DFT results

Compound	Symmetry	Case	Functional	Result	observed
MoGeSi	I4mm	copper-on-germanium substitution (Cu_{Ge}), 20% Cu	DFT (PBE)	lattice parameter a 3.248 Å; lattice parameter c 8.183 Å; average bond length at the dopant site (10 nearest neighbors) 2.656 Å; change in average atomic volume -0.660 %	-
VTa2N3	P-6	-	r2SCAN meta-GGA	lattice parameter a 5.114 Å; lattice parameter c 2.839 Å; ρ 11.75 g/cc; avg. NN distance r_NN 2.053 Å; mean interatomic distance between vanadium and its 6 nearest neighbouring atoms 2.097 Å	-
MoTaSSe3	P3m1	under +1% of biaxial strain in the (0001) plane	PBE+D3(BJ)	lattice parameter a 3.356 Å; lattice parameter c 12.45 Å	-
WZr2Hf2C5	R-3m	nitrogen-on-carbon substitution (N_{C}) (next to 6 Zr), 6.67% N	DFT (PBE)	lattice parameter a 3.255 Å; lattice parameter c 39.88 Å; average bond length at the dopant site (6 nearest neighbors) 2.325 Å; change in average atomic volume -0.434 %	-
SnSi5C6	P3m1	gallium-on-silicon substitution (Ga_{Si}) (site 4 of 5), 1 in 15	DFT (PBE)	lattice parameter a 3.181 Å; lattice parameter c 15.78 Å; change in average atomic volume 0.989 %	-
TaWTe4	P-6m2	Sb substituting for Te (next to 3 W), 1 in 16	rev-vdW-DF2	lattice parameter a 3.614 Å; lattice parameter c 13.74 Å; average bond length at the dopant site (3 nearest neighbors) 2.769 Å; change in average atomic volume -1.178 %	-
TiZrPb2O6	P4mm	-	DFT (PBEsol)	lattice parameter a 3.989 Å; lattice parameter c 8.438 Å	-
GeSn7	P-43m	P substituting for Ge, 1 in 4	DFT (PBE)	lattice parameter a 6.546 Å; average bond length at the dopant site (4 nearest neighbors) 2.702 Å; change in average atomic volume -0.078 %	-
Fe4Zr3Sb2	P31m	-	DFT (PBEsol)	lattice parameter a 6.569 Å; lattice parameter c 3.937 Å	-
HfTi3O8	C222	N substituting for O (site 2 of 3), 1 in 24	DFT (PBEsol)	lattice parameter a 5.407 Å; lattice parameter b 9.828 Å; lattice parameter c 5.416 Å; average bond length at the dopant site (3 nearest neighbors) 2.049 Å; change in average atomic volume 0.285 %	-
Sb2AsPO10	C2	bismuth-on-antimony substitution (Bi_{Sb}), 1 in 4	DFT (PBE)	lattice parameter a 6.959 Å; lattice parameter b 8.530 Å; lattice parameter c 7.266 Å; average bond length at the dopant site (6 nearest neighbors) 2.137 Å; change in average atomic volume 2.771 %	-
rutile SnO2	P42/mnm	phosphorus-on-oxygen substitution (P_{O}), 1 in 16	DFT (PBEsol)	lattice parameter a 4.875 Å; lattice parameter c 3.267 Å; average bond length at the dopant site (3 nearest neighbors) 2.386 Å; change in average atomic volume 6.229 %	-
InNaTe2	I4/mcm	-	DFT (PBEsol)	lattice parameter a 8.220 Å; lattice parameter c 7.124 Å; ρ 5.422 g/cc; avg. NN distance r_NN 2.988 Å; mean interatomic distance between sodium and its 10 nearest neighbouring atoms 3.499 Å	a = 8.33, c = 7.27 Å
K5Cl4Br	R-3m	-	DFT (PBE)	lattice parameter a 4.557 Å; lattice parameter c 55.87 Å; ρ 2.069 g/cc; avg. NN distance r_NN 3.213 Å; minimum nearest-neighbour distance 3.202 Å	-
wurtzite ZnO	P63mc	-	DFT (PBEsol)	lattice parameter a 3.231 Å; lattice parameter c 5.215 Å	a = 3.25, c = 5.204 Å (bulk)
2H delafossite AlAgO2	-	cadmium-on-aluminum substitution (Cd_{Al}), 1 in 8	DFT (PBEsol)	lattice parameter a 2.940 Å; lattice parameter c 12.19 Å; average bond length at the dopant site (6 nearest neighbors) 2.145 Å; change in average atomic volume 4.160 %	-